Calculated properties

GaAl2AsSb2 [P3m1] by SevenNet-0 (machine-learned potential) => elastic tensor component C44 17.58 GPa
4H hexagonal silver, initially P63/mmc by GGA-PBEsol => mean atomic volume 17 Å3/atom [lab value: volume 18.04 Å³/atom (diffraction)]
alpha-quartz germanium dioxide [P3221] by GGA-PBE => E_f -1.6 eV atom⁻¹ [lab value: formation enthalpy -554.6 kJ/mol (at 298 K, by fluorine reaction calorimetry)]
B2 HfRu [Pm-3m] by PET-MAD-S 1.6 (machine-learned potential) => mean atomic volume 17 Å3/atom [lab value: volume 16.90 Å³/atom (diffraction)]
rock-salt SrO [Fm-3m], at 10 GPa by SCAN => mean atomic volume 16 Å3/atom [lab value: SrO (Fm-3m) at ambient pressure: volume 17.19 Å³/atom (298 K, diffraction)]
SnWO5 [Pm], +1.5% equibiaxial strain in (001) by SevenNet-0 (machine-learned potential) => energy difference ΔE with respect to the unstrained lattice 4.802 meV/atom, average in-plane normal stress (+ tensile, − compressive) 4.014 GPa
SnGeSiO6 [Cc] by RPBE => calculated minimum direct band gap 2.952 eV
BiSbTe3, nanosheet, under an in-plane biaxial strain of -1.5% by PET-OMAD-S+D3(BJ) (machine-learned potential) (remark: without LO-TO splitting) => highest optical phonon frequency at Γ 186 1/cm
ScInGa2O6 [R3], +3% biaxial strain in (0001), no Poisson relaxation by GGA-PBE => CBM effective mass 0.25 m_e
K2TaBiO6 [Fm-3m] by GGA-PBE (remark: doubtful: the gap is so narrow that the bands may be inverted) => CBM effective mass 0.25 m_e
Tl2AgTiF6 [Fm-3m], +0.5% equibiaxial strain in (001) by PET-OMat-S (machine-learned potential) => mean atomic volume 18 Å3/atom
TaSnS4, nanosheet by r²SCAN => electron work function 5.6 eV
MnFePtCo9 [P3m1], +1% biaxial strain in the (0001) plane by GGA-PBE => cell parameter a 5.132 Å, length of lattice vector c 6.194 Å, mass per unit volume 9.828 g cm⁻³, ⟨dNN⟩ 2.516 Å, minimum first-shell distance around Pt 2.558 Å, longest center-to-vertex distance in the Pt coordination polyhedron 2.567 Å
Ge2HfN4 [Pm], +4.5% equibiaxial strain in (010) by GGA-PBEsol => CBM effective mass 0.27 m_e
HfTa2C3 [P-3m1] by r²SCAN => E_f -0.9 eV atom⁻¹
Rb2TlVF6 [P-1] by r²SCAN => maximum site-projected spin moment 1.850 μ_B